Simulation summary

PBE run on Li₈GeO₆ (P6₃cm) (remark: doubtful: it includes the strain energy of another functional's geometry) finished: formation energy = -1.9 eV/atom
PBE run on In₃PAs₂ (P3m1) finished: formation energy = -0.2 eV/atom
MACE-MPA-0 (machine-learned potential) run on molybdenum chromium silicide MoCr₃Si₄ (R3) finished: formation energy = -0.3 eV/atom
rSCAN run on GeSi₃C (R3m) (remark: doubtful: it includes the strain energy of another functional's geometry) finished: formation energy = 0.4 eV/atom
PBEsol run on Pb₂CGe (P4̄m2) finished: formation energy = 1.0 eV/atom
r2SCAN run on AgHgAsS₃ (Cc) finished: formation energy = -0.2 eV/atom
PBE run on hafnium titanium vanadium sulfide HfTiV₂S₈ (Cmm2) finished: formation energy = -1.0 eV/atom
MACE-MPA-0 (machine-learned potential) run on titanium vanadium carbide Ti₃V₃C₄ (P3m1) finished: formation energy = -0.5 eV/atom
vdW-DF-C09 run on B2 RuGa (remark: doubtful: it includes the strain energy of another functional's geometry) finished: formation energy = -0.2 eV/atom [lab value: formation enthalpy -70.8 kJ/mol, or -0.367 eV per atom (give or take 0.024, by direct synthesis calorimetry)]
rSCAN run on iron nickel germanide FeNiGe₂ (Pmc2₁) (remark: doubtful: it includes the strain energy of another functional's geometry) finished: formation energy = -0.1 eV/atom
MACE-MPA-0 (machine-learned potential) run on yttrium scandium nitride YSc₄N₅ (C2/m) finished: formation energy = -1.9 eV/atom
PBE run on HfSeTe (P3m1) (remark: doubtful: it includes the strain energy of another functional's geometry) finished: formation energy = -1.1 eV/atom